First-principles data

| Crystal | Symmetry | System | Method | Remark | Calculated band gap [eV] | expt. |
|---|---|---|---|---|---|---|
| rhombohedral WC$_{2}$ | R$\bar{3}$m | - | HSE03 | - | 0.00 | - |
| Cd5S3Se2 | Immm | +2.25% shear strain between [001] and [100] | hybrid DFT (HSE06) | - | 0.60 | - |
| monoclinic Cu$_{3}$AgZn$_{2}$Si$_{2}$Te$_{8}$ | C2 | -0.5% isotropic strain within the (010) plane | GLLB-SC | - | 0.77 | - |
| tetragonal Dy$_{2}$Pd$_{3}$ZnSi$_{4}$ | P$\bar{4}$m2 | - | HISS | - | 0.00 | - |
| dimorphite (As$_{4}$S$_{3}$) | Pnma | -0.5% isotropic strain within the (001) plane | DD-r2SCANH | - | 3.53 | - |
| PdPt4 | C2/m | at 8 GPa | DFT-PBEsol | - | 0.00 | - |
| half-Heusler TiPtGe | - | uniaxial strain ε = +0.75% along [110] | DD-RSH-CAM | - | 1.38 | - |
| monoclinic MgCd$_{2}$Ni$_{2}$O$_{5}$ | Cm | - | DFT (LDA) | - | 0.00 | - |
| orthorhombic Cd$_{2}$BeS$_{2}$Se | Imm2 | - | GLLB-SC | - | 2.88 | - |
| monoclinic RhSi | C2/m | - | mBEEF | - | 0.00 | - |
| stannite Cu$_{2}$CdGeTe$_{4}$ | - | +1.5% shear, axes [110] and [001] | CAM-B3LYP | - | 2.91 | - |
| CuPN2 | I-42d | - | PBEsol+D3 | - | 1.69 | - |
| B8 BaO | - | - | GLLB-SC | - | 5.35 | BaO (NaCl structure, Fm-3m): band gap 3.98 eV (2 K, direct, at X) |
| cubic Cd$_{3}$HgTe$_{4}$ | Pm$\bar{3}$m | - | hybrid DFT (HSE06) | - | 0.00 | Cd0.75Hg0.25Te (alloy, F-43m): optical gap 1.15 eV (film, electrodeposited as x = 0.72, annealed at 300 C with Hg loss, optical absorption) |
| Al2GaInBAs5 | Cm | - | hybrid DFT (HSE06) | - | 1.18 | - |
| L21 MnCo$_{2}$Ge | - | - | PBEsol+SOC | - | 0.00 | band gap 0 eV (L21 Heusler, metallic, no gap) |
| orthorhombic YMnC$_{2}$ | Cmcm | AFM ↑↓↑↓ | hybrid DFT (HSE06) | - | 0.00 | - |
| tetragonal Ca$_{3}$In$_{2}$O$_{6}$ | I4/mmm | - | AM05 | - | 1.01 | - |
| trigonal RbLiPbF$_{6}$ | P312 | - | GW (G0W0@PBEsol) | - | 7.25 | - |
| AgBi3O6 | P2/m | - | MGGAC | - | 0.78 | - |
| hexagonal ZrMn$_{6}$GaPb$_{5}$ | P$\bar{6}$m2 | - | PBEsol+DMFT | not the ground state | 0.00 | - |
| triclinic C$_{10}$H$_{9}$ClN$_{2}$O | P$\bar{1}$ | - | MS-B86bl | - | 3.37 | - |
| rhombohedral Fe$_{3}$Cu$_{4}$ | R3 | +3% isotropic strain within the (10$\bar{1}$0) plane | PBEsol+DMFT | - | 0.00 | - |
| monoclinic V$_{2}$InO$_{6}$ | C2/m | +0.75% isotropic strain within the (001) plane | hybrid DFT (HSE06) | - | 0.00 | - |